rock-salt lead selenide in #225
functional: vdW-DF-cx
average volume per atom: 29 Å3/atom
experiment: volume 28.71 Å³/atom (diffraction)

orthorhombic Ag₃Zn₃Pt₂La₄ in #42
functional: r²SCAN+D3(BJ)-ATM
average volume per atom: 23 Å3/atom

tetragonal zinc tin antimonide (ZnSnSb₂) in #122, (110) in-plane biaxial strain of -0.75%
functional: optB88-vdW
average volume per atom: 32 Å3/atom

monoclinic Zr₂SSe₂Te in #6, +2.4% [001] uniaxial strain
functional: r²SCAN+rVV10
average volume per atom: 27 Å3/atom